Calculations on HfTeS [C2/m, No. 12] with r2SCAN+rVV10 yield a net spin moment of 0.0 μB/atom.
In experiments on Ag3AsO4 (P-43n), the volume is 14.31 Å³/atom (diffraction). With r²SCAN, we obtain for Ag3AsO4 [P-43n, No. 218] a cell volume per atom of 14 Å³ per atom.